First-principles data

Compound & Symmetry & System & Functional & Remark & Result & observed \\
\hline
monoclinic zirconium tetrachloride & P2/c & +2.4% equibiaxial strain in (010) & PBE+D3(BJ) & - & longest distance from Zr to its first shell of neighbours 2.673 Å; strain normal to the (010) plane -1.589 % & - \\
trigonal zinc sulphide & P3m1 & - & DFT (PBEsol) & - & calculated band gap 2.1 eV & ZnS (F-43m): band gap = 3.7 eV (295 K, optical transmission) \\
orthorhombic CsCdClI₂ & Pmmm & - & DFT-LDA & doubtful & mean electron effective mass 0.23 m_e & - \\
galena (lead(II) sulfide) & - & - & DFT-LDA & - & bulk modulus 65 GPa & bulk modulus = 52.88 GPa (galena, 298 K) \\
trigonal In₂GaAlAs₄ & P3m1 & - & DFT (PBE) & doubtful: it includes the strain energy of another functional's geometry & formation energy -0.3 eV/atom & - \\
cubic KLaHfTiO₆ & F4̄3m & - & DFT (PBEsol) & - & volume 13 Å³/atom & - \\
cubic Rb₂AgTiF₆ & Fm3̄m & - & DFT (PBE) & doubtful: the average over energy may be far from the value at the Fermi level itself, and can even change the other way & density of states within about 0.2 eV of the Fermi level 0.778 states/eV per atom & - \\
tetragonal ordered Ge₀.₂₅Si₀.₇₅ & P4̄m2 & - & DFT (PBEsol) & without LO-TO splitting & highest zone-center phonon frequency 485 cm-1 & Ge0.25Si0.75 (diamond-type random alloy, Fd-3m): highest zone-centre phonon = 502 cm⁻¹ (film, 300 K, Raman scattering) \\